Calculated properties

Calculations on ordered Si0.125Ge0.875 [P-4m2, tetragonal] (at a pressure of 3 GPa) with PET-OMat-S (machine-learned potential) yield a volume of 22.4 Å³ per atom.
With DFT-r2SCAN, we obtain for PbRhO3 [P63/mmc, hexagonal] a density of states within about 0.2 eV of the Fermi level of 0.552 states/eV per atom.
With WC, we obtain for Zr4W [I4/m, tetragonal] (in the Ta4W lattice) a density of states within about 0.2 eV of the Fermi level of 1.119 states/eV per atom.
With DFT-PBEsol, we obtain for Ta2O5 [Pmmn, orthorhombic] (uniaxial strain ε = -1% along [100]) a calculated smallest direct gap of 2.751 eV. When unstrained Ta2O5 (Amm2) is measured, the band gap is 4.0 eV (powder, diffuse reflectance).